Calculated properties

compound & space group & system & measured & theory & remark & computed electronic band gap [eV] \\
\hline
h-BN & P63/mmc & -2.4% uniaxial strain along [11-20] & unstrained BN (hexagonal, P63/mmc): band gap = 5.97 eV (single crystal) & B3LYP & - & 5.2 \\
trigonal ordered Cd$_{0.5}$Zn$_{0.5}$S & P3m1 & ε$_{biax}$ = +2% in the (0001) plane, all other strains zero & - & GGA-PBEsol & - & 1.3 \\
hexagonal WPBr & P$\bar{6}$m2 & lattice fixed to that of WAsBr & - & PBE+D3(BJ) & - & 0.0 \\
trigonal NiPtS$_{2}$ & P$\bar{3}$m1 & - & - & PBE+rVV10L & - & 0.0 \\
orthorhombic Ta$_{2}$O$_{5}$ & Cmmm & - & Ta2O5 (phase not stated): band gap = 4.2 eV (300 K) & GGA-PBE & - & 2.2 \\
Hg4SSe2Te & P3m1 & - & - & PBE0 & doubtful: the k-mesh, or the interpolation on it, may be too coarse & 0.7 \\
cubic perovskite CaHfO$_{3}$ & Pm$\bar{3}$m & at 3 gigapascals & - & GW (G₀W₀@LDA) & - & 5.7 \\
tetragonal Rb$_{2}$LiBiCl$_{6}$ & P4/mmm & - & - & GGA-PBE & - & 1.5 \\
hexagonal CaI$_{2}$ & P6$_{3}$mc & lattice fixed to that of CdI$_{2}$ & unstrained CaI2 (P-3m1): band gap = 6.0 eV & r²SCAN & - & 3.6 \\
hexagonal Li$_{4}$CuAsF$_{3}$ & P6/mmm & - & - & WC & - & 0.0 \\
monoclinic GeSn$_{2}$N$_{4}$ & P2$_{1}$/m & +3% biaxial strain parallel to (001) & - & GGA-PBE & doubtful: the gap is so narrow that the bands may be crossed or inverted & 0.1 \\
orthorhombic SrSnO$_{3}$ & Imma & - & SrSnO3 (Pnma): band gap = 3.9 eV (powder, 295 K, UV-Vis-NIR reflectance) & HSE06@PBE & - & 3.4 \\
rhombohedral C & R$\bar{3}$m & -3% biaxial strain parallel to (0001) & unstrained C (phase not stated): band gap = 5.3 eV & HSE & - & 0.0 \\
6H-SiC & P63mc & +1% uniaxial strain along [11-20] & unstrained SiC (6H, P63mc): band gap = 3.0 eV (298 K) & AM05 & - & 1.8 \\
trigonal Al$_{2}$NCl & P3m1 & - & - & HSE & - & 0.0 \\
cubic ordered NiGa$_{0.5}$Al$_{0.5}$ & Fm$\bar{3}$m & - & - & MS2 & - & 0.0 \\
cubic GeTe & F$\bar{4}$3m & - & GeTe (distorted rock salt, R3m): band gap = 0.6 eV & HSEsol & - & 0.0 \\
orthorhombic LaBiAl$_{2}$O$_{6}$ & Imm2 & - & - & GGA-PBEsol & - & 2.7 \\
tetragonal ordered InTe$_{0.5}$Se$_{0.5}$ & P4/mmm & at 1.5 gigapascals & - & LDA & - & 0.0 \\
hexagonal CdS & - & [0001] axis strained uniaxially by -1.2% & unstrained CdS (P63mc): band gap = 2.42 eV & HSE06@PBE & - & 2.2 \\
chalcopyrite LiInTe2 & I-42d & - & band gap = 1.5 eV (tetragonal, direct) & r²SCAN & - & 1.9 \\
LaCuOSe & P4/nmm & +2% biaxial strain in the (110) plane & unstrained LaCuOSe (P4/nmm): band gap = 2.8 eV (powder, diffuse reflectance absorption edge) & GW (G₀W₀@PBEsol) & - & 2.1 \\
RbHSO4 & P21/c & on the lattice of CsHSO4 & - & LAK & - & 5.6 \\
YSc4InN6 & C2 & - & - & HSE & - & 1.8 \\
delafossite AgAlO$_{2}$ & R$\bar{3}$m & - & optical gap = 3.6 eV (powder, diffuse reflectance) & PBEsol+D3 & - & 1.5 \\
orthorhombic SbGaS$_{2}$Te & Imm2 & - & - & HSE & - & 0.4 \\
tetragonal Pb$_{3}$ZrHf$_{2}$O$_{9}$ & P4/mmm & at 10 gigapascals & - & HSE06@PBE & - & 3.5 \\
trigonal Mg$_{2}$ZnO$_{3}$ & P$\bar{3}$m1 & [0001] axis strained uniaxially by -1% & - & WC & - & 3.1 \\
CdCuF3 & P2/m & - & - & HSE06+D3(BJ) & - & 2.4 \\
monoclinic Ta$_{3}$VO$_{10}$ & Pm & - & - & HSE & - & 1.9 \\
rhombohedral Li$_{4}$TaBiV$_{2}$O$_{12}$ & R3 & +1.6% biaxial strain parallel to (0001) & - & optB86b-vdW+U & - & 1.5 \\
trigonal CaZn$_{2}$P$_{2}$ & P$\bar{3}$m1 & ε$_{biax}$ = +3% in the (10$\bar{1}$0) plane, all other strains zero & - & GGA-PBE & - & 0.6 \\